At the r²SCAN level, Lu2PdSi3 (Pmma) shows a B0 of 114 GPa.
At the the Boltzmann equation for a metal (r2SCAN, scaled by Ziman's formula, with PBEsol's spin-orbit correction) level, Au2Ag3K (P6/mmm, No. 191) (spin-orbit: if heavy) shows an electrical resistivity due to phonon scattering at 77 K in the Ziman approximation, using r2SCAN with any correction for spin-orbit interaction of 1.89 uOhm cm.
According to r²SCAN, Mg5ZnNO10H7F4 (P21, No. 4) has a shear modulus G of 24 GPa and an E of 60 GPa.
At the r²SCAN level, AlZn2CuS4 (I-4, No. 82) (temperature: 300) shows a largest eigenvalue of κ_lat (r2SCAN, phonon BTE, T = 300 K) of 12.27 W/(m K), a direction-averaged phonon thermal conductivity of the isotopically pure crystal at 300 K from the Boltzmann transport equation with r2SCAN of 12.20 W/(m K), a τ_4ph⁻¹/τ_tot⁻¹ for heat-carrying modes (r2SCAN-BTE, T = 300 K) of 13.0 %, a mean free path above which phonons carry half of the heat at 300 K (Boltzmann transport, r²SCAN) of 328.0 nm, an a-axis lattice thermal conductivity at 300 K (r2SCAN, phonon BTE) of 11.95 W/(m K) and a component of the lattice thermal conductivity tensor along b at 300 K (DFT-r2SCAN, BTE) of 11.95 W/(m K).
According to HSE06, on the structure from r2SCAN, Ti2AgGdO6 (Cmc21, No. 36) has a high-frequency dielectric constant ε∞ of 5.26.
At the Boltzmann equation in r2SCAN level, AlAsO4 (Cmmm, No. 65) (temperature: 300) shows a r²SCAN-calculated mean κph at 300 K of 49.0 W/(m K), a lattice contribution to the thermal conductivity along the least conducting axis at 300 K, calculated by solving the BTE with the r²SCAN functional of 25.72 W/(m K), a κL,max/κL,min at 300 K (r2SCAN, BTE) of 2.69, a mean fractional phonon linewidth at T = 300 K from r²SCAN Boltzmann transport calculations of 0.78 % and a wave-like tunneling fraction of the lattice thermal conductivity at 300 K from the Boltzmann transport equation with r2SCAN of 0.70 %.
At the r2SCAN+U level, NiBiO3 (Pnma, No. 62) (temperature: 300) shows a four-phonon contribution to the total scattering rate of heat-carrying phonons at 300 K (BTE, r2SCAN+U) of 6.3 % and a mean free path at which the normalized cumulative κph reaches 0.5 at 300 K in r²SCAN+U BTE calculations of 49.3 nm.
At the r²SCAN level, Ta3AcLa2O12 (Cmc21, No. 36) shows a B0 of 141 GPa.
According to r2SCAN+rVV10, at 300 K with vibrations, Li2C2 (Immm, No. 71) has a V(300 K) from r2SCAN with phonon contributions of 11.96 A^3/atom. When Li2C2 (Immm) is measured, the volume is 11.99 Å³/atom (diffraction).
At the r²SCAN level, Hf2ZnS4 (P-3m1, No. 164) shows a calculated VBM–CBM gap of 0.00 eV.
At the r²SCAN level, Ga3YLa2O9 (P3c1, No. 158) shows a magnetization M of 0.00 Bohr magnetons per atom.
At the r²SCAN level, a (100) slab of SnSr3O4 (I-43m, No. 217) shows a surface energy γ of 0.59 J/m2.
According to r²SCAN, Nb2BSe (P63/mmc, No. 194) has a width of the hyperbolic energy window of 0.00 eV, a chroma C* of 6, a lightness in CIE L*a*b* colour space of 70, a CIELAB red–green component of 6, a color coordinate b* of 0.0 and a minimum plasma frequency over polarization directions of 3.88 eV.
At the r2SCANh, of the electrons alone, at long wavelengths level, tetragonal ReCsO4 (I41/a, No. 88) shows an optical birefringence of 0.008 and an optical index n of 1.582.
According to r²SCAN, SnTi2O6 (P-31m, No. 162) has a calculated VBM–CBM gap of 2.40 eV.
According to r²SCAN, sinoite (Si2ON2) has a calculated VBM–CBM gap of 5.65 eV.
At the r²SCAN level, Cs2TiSnMo2O16As2 (P-1, No. 2) shows a calculated VBM–CBM gap of 2.32 eV.
At the r²SCAN level, Heusler MnCo2Si shows a formation energy from the elements of -0.48 eV per atom. In the lab, MnCo2Si (Fm-3m) shows a formation enthalpy of -169.6 kJ/mol (powder, 298 K, high-temperature direct synthesis calorimetry).
According to r²SCAN, TiCrO3 (R-3, No. 148) has a shear modulus G of 108 GPa and an E of 279 GPa.
At the r²SCAN level, a (010) slab of AuKO2 (Pmmm, No. 47) shows a surface energy γ of 0.49 J/m2.
At the r2SCAN+rVV10 level, Be3TeSe2 (Imm2, No. 44) shows a V/N of 18.8 A^3/atom.
At the r²SCAN level, half-Heusler SnAuSc shows a magnetization M of 0.00 Bohr magnetons per atom.
At the r²SCAN level, Mo2O (C2/m, No. 12) shows a D_calc of 9.47 g/cm^3, a crystal binding energy relative to isolated atoms of 5.24 eV per atom and a density of states at the Fermi energy of 0.588 per eV per atom.
According to Boltzmann equation in the hybrid HSE06, ScLaP2O2N4 (C2/c, No. 15) (temperature: 300) has an average lattice thermal conductivity at 300 K from the Boltzmann transport equation (HSE06) of 9.51 W/(m K), a HSE06 Boltzmann-transport lattice thermal conductivity κl along the poorest-conducting direction at 300 K of 5.90 W/(m K), a ratio of κL along the most conductive direction to that along the least conductive at 300 K (Boltzmann transport, HSE06) of 2.19, an avg. phonon linewidth/frequency (300 K, BTE, HSE06) of 1.06 % and a κC/(κP + κC) at 300 K (phonon BTE, HSE06) of 3.97 %.